Formula; Space group; Case; Method; Result; experiment
CrMo₃PtRh₁₁; Amm2; -; DFT (PBEsol); "density 12.61 g/cm³; energy above competing phases 14 meV/atom; states at Fermi level 0.89 per eV per atom"; -
Cr₅N₄Zn; Cmcm; -; r2SCAN meta-GGA; formation energy -0.66 eV per atom; -
AlNO₄; P6₃/m; start: r²SCAN; G0W0@r²SCAN; "least direct gap by G0W0 from r2SCAN 7.98 eV; excess of the least direct gap over the band gap by G0W0 from r2SCAN 0.29 eV"; -
lithium chromite; Fd-3m; -; r²SCAN+U; volume 8.7 Å³ per atom; LiCrO2 (R-3m): volume = 8.76 Å³/atom (diffraction)